Calculations on SiO$_2$ (R$\bar{3}$c) (compare: structure) with LDA yield a volume V calculated within the local density approximation (LDA) of 11.49 A^3/atom and a LDA formation energy of -3.098 eV atom⁻¹. As measured, SiO2 (P3121) has a volume of 12.56 Å³/atom (diffraction). As measured, SiO2 (α) has a formation enthalpy of -910.7 kJ/mol (single crystal, 298.15 K, calorimetry). With LDA, we obtain for Pt$_2$LaSr$_7$ (C2) (compare: mixture) a volume V calculated within the local density approximation (LDA) of 40.41 A^3/atom and a LDA formation energy of -0.412 eV atom⁻¹. Calculations on MnPd2 (Immm) (compare: structure) with LDA yield a volume V calculated within the local density approximation (LDA) of 13.60 A^3/atom, a LDA formation energy of -0.066 eV atom⁻¹ and a LDA max. site moment of 3.39 μB. With LDA, we obtain for Ga$_2$HgO$_4$ (Fd$\bar{3}$m) (compare: mixture) a volume V calculated within the local density approximation (LDA) of 11.37 A^3/atom and a LDA formation energy of -1.688 eV atom⁻¹.